cubic vanadium nitride by r²SCAN → calculated E_g 0.00 eV; vs expt.: band gap 0 eV (NaCl type, a metal, no gap)
Y2ZrO5 (space group Cmc21) by HSE → calculated E_g 6.16 eV
AgCuZnSnSe₄ (space group #82) by HSE → calculated E_g 0.77 eV; vs expt.: AgCuZnSnSe4 (alloy, I-4): band gap 1.12 eV (film)
Zn₂AsN₃ (space group #36) by r²SCAN → calculated E_g 1.94 eV
Ca₂InN (calcium indium nitride) (space group #63) by GGA-PBEsol → calculated E_g 0.00 eV; vs expt.: band gap 0 eV (a metal, no gap)
Hg₂ZnSe₃ (mercury zinc selenide) (space group #9) by HSE → calculated E_g 0.58 eV
Cu₃AuGa₄Te₈ (copper gold gallium telluride) (space group #1) by HSE → calculated E_g 1.13 eV
BaCu2Te2 (space group Pnma) by HSE → calculated E_g 1.23 eV